DFT results

Calculations on D019 MoRh3 with DFT-PBEsol (remark: without LO-TO splitting) yield a maximum zone-center phonon frequency (no LO-TO splitting) of 245 cm^-1.

With vdW-DF-C09, we obtain for TiHfWC3 (Imm2) a DOS near EF (about ±0.2 eV) of 0.300 states/eV per atom.

Calculations on ZnAlBO4 (I-4) (+0.8% biaxial strain in the (001) plane) with DFT-HSE06 yield a theoretical direct band gap of 6.272 eV.

When CsCdCl3 (P63/mmc) is measured, the optical gap is 4.75 eV (optical absorption). Calculations on cubic CsCdCl3 (Pm-3m) with SCAN yield a theoretical direct band gap of 2.967 eV.

With PET-MAD-S 1.6 (machine-learned potential), we obtain for CdHgZn2S4 (P-42m) a cell volume per atom of 22.5 Å³ per atom.

Calculations on Cd2GeS4 (I-42m) with DFT-HSE06 (remark: doubtful: it includes the strain energy of another functional's geometry) yield a heat of formation of -0.63 eV per atom.

With DFT-PBEsol, we obtain for ScGaO3 (Pcca) a cell volume per atom of 11.5 Å³ per atom.

Calculations on Hf2SnS4Se2 (P-3m1) with rVV10 yield a hole effective mass mh* harmonically averaged over directions of 0.606 mₑ, a polycrystalline shear modulus in the Voigt-Reuss-Hill approximation of 21.30 GPa, a Young's modulus (Voigt–Reuss–Hill average) of 53.58 GPa, an elastic stiffness c11 of 123.9 GPa and an elastic stiffness c12 of 27.50 GPa.

With DD-r2SCANH, we obtain for Rb2HfBr6 (Fm-3m) a theoretical energy gap of 5.85 eV.

Calculations on AgTlGeBr6 (P312) with DFT-HSE06 yield a heat of formation of -0.63 eV per atom.

Calculations on hcp Sr (P63/mmc) with r2SCAN-L yield a DOS near EF (about ±0.2 eV) of 1.494 states/eV per atom and a Fermi velocity averaged over the Fermi surface of 2.856 10⁵ m/s.

Calculations on Mo3Sb (Pm-3n) with DFT-HSE06 yield a theoretical energy gap of 0.00 eV.

Calculations on GeSb2S4 (R-3m) (-2% biaxial strain in the (0001) plane) with DFT (LDA) yield a theoretical energy gap of 0.44 eV.

Calculations on Ta2Ni3Rh (R-3m) with DFT-HSE06 (remark: without LO-TO splitting) yield a maximum zone-center phonon frequency (no LO-TO splitting) of 399 cm^-1.

With PET-OMat-S (machine-learned potential), we obtain for Y4ZrAl5 (P4/mmm) (remark: without LO-TO splitting) a maximum zone-center phonon frequency (no LO-TO splitting) of 257 cm^-1.

Calculations on Zr2AuC (P63/mmc) with PET-OMAD-S (machine-learned potential) (remark: without LO-TO splitting) yield a maximum zone-center phonon frequency (no LO-TO splitting) of 552 cm^-1.